How well do first-principles methods describe C6H10Ag2I2N2S2 (P-1)?

Volume: calculated: r2SCAN+rVV10 13.26 Å³/atom | measured: 13.98 Å³/atom (293 K, diffraction)